Computed values

NbSTe (space group Cm)
functional: SevenNet-0 (machine-learned potential)
remark: doubtful: it includes the strain energy of another functional's geometry
E_form: -0.8 eV per atom

ScNi5 (space group P6/mmm, #191), +4.5% shear, axes [1-100] and [11-20]
functional: r2SCAN+rVV10
average DOS within approximately ±0.2 eV of the Fermi level: 0.728 states/eV per atom
spin polarization near the Fermi level: -50.86 %
largest local spin magnetic moment μ_spin: 0.475 μB

Ga2SeSTe (space group Cc, #9), +4.5% shear, axes [010] and [001]
functional: PET-MAD-S 1.6 (machine-learned potential)
strain energy per atom: 3.931 meV/atom
σ_shear: 1.018 GPa

ilmenite zinc metastannate, +1% [0001] uniaxial strain
functional: DFT (PBEsol)
volume per atom: 12 Å³ per atom

bismuth sulfide (Bi2S3) (space group P31c, #159), (0001) biaxial strain, ε = -1.6%
functional: r2SCAN meta-GGA
volume per atom: 26 Å³ per atom
experimental value: unstrained Bi2S3 (Pnma): volume = 25.35 Å³/atom (diffraction)

Ti3Cu2In3 (space group P-62m, #189)
functional: DFT (PBEsol)
volume per atom: 17 Å³ per atom

wurtzite-derived Zn2PN3, (001) biaxial strain, ε = +1%
functional: DFT (PBEsol)
strain energy per atom: 2.086 meV/atom
average in-plane stress (tensile positive): 3.811 GPa

Cr3Pd (space group Pm-3n)
functional: r2SCAN meta-GGA
E_form: 0.5 eV per atom